DFT results

| Formula | Symmetry | Case | Method | Result | experimental value |
|---|---|---|---|---|---|
| (001)-oriented monoclinic Ti16N21 surface | C2/m | slab: large | RPBE | E_ads(Cl) from RPBE 0.09 eV | - |
| tetragonal Pt4PdSiSb | P4/mmm | - | r²SCAN | V/N 16.0 Å³/atom | - |
| Mn4O4(HF)2(H5O2)(OH)4F5 | P-1 | - | r²SCAN+rVV10 | net magnetic moment μ 0.00 Bohr magnetons per atom | - |
| half-Heusler IrTiSb | - | - | r²SCAN | enthalpy of formation -0.94 eV atom⁻¹ | - |
| orthorhombic copper germanide | - | - | OFR2 | enthalpy of formation 0.01 eV atom⁻¹ | - |
| orthorhombic copper germanate | - | - | r²SCAN | calculated density 5.03 g/cm3; formation energy with respect to competing phases 36 meV/atom; cohesive energy of the solid 4.62 eV atom⁻¹ | density = 5.11 g/cm³ |
| orthorhombic GaCo3FeTi2Ge | Cmme | V_Fe (q = 0) | r²SCAN | total magnetic moment difference (cell with one vacancy minus perfect cell) 1.97 μ_B | - |
| triclinic Pb2Li6O7 | P-1 | V_O | r²SCAN, against HSE06's band edges | oxygen vacancy donor level below the conduction band minimum 1.01 eV; deepest defect level measured from the nearest band edge 1.01 eV | - |
| hexagonal ZnMo4Ti2GeC4 | P-6m2 | - | r²SCAN | V/N 12.0 Å³/atom | - |
| rhombohedral LiInSe2 (lithium indium diselenide) | R-3m | spin polarisation off | r²SCAN+rVV10 | calculated band gap 1.25 eV | LiInSe2 (Pna21): band gap = 2.83 eV (300 K, UV-vis-NIR transmission) |
| tetragonal TaTiSrNaN4 | P4/nmm | - | r²SCAN | calculated density 5.54 g/cm3; formation energy with respect to competing phases 65 meV/atom; cohesive energy of the solid 5.63 eV atom⁻¹ | - |
| tetragonal ordered Mg0.25Zn0.75Te | I-42m | - | DD-RSH-CAM with spin-orbit coupling | calculated band gap 2.61 eV | Mg0.25Zn0.75Te (alloy, F-43m): band gap = 2.4 eV (UV-vis-NIR transmittance) |
| HfZr2N3 | I4/mmm | (001) surface | GGA-PBEsol | surface energy 1.62 J m-2 | - |
| hexagonal CrTi3C4 | P6_3/mmc | - | GGA-PBEsol | calculated density 5.40 g/cm3; formation energy with respect to competing phases 7 meV/atom; density of states at the Fermi level 0.07 per eV per atom | - |
| monoclinic Nb2O5 (niobium pentoxide) | C2/c | - | HSE | calculated band gap 3.62 eV | Nb2O5 (phase not stated): band gap = 3.4 eV (n-type) |
| 1T-chromium ditelluride | P-3m1 | - | r²SCAN+rVV10 | sliding barrier ΔE_slide 5.05 meV Å⁻²; interlayer slip barrier (harder-to-shear interface if there are two) 5.05 meV Å⁻² | - |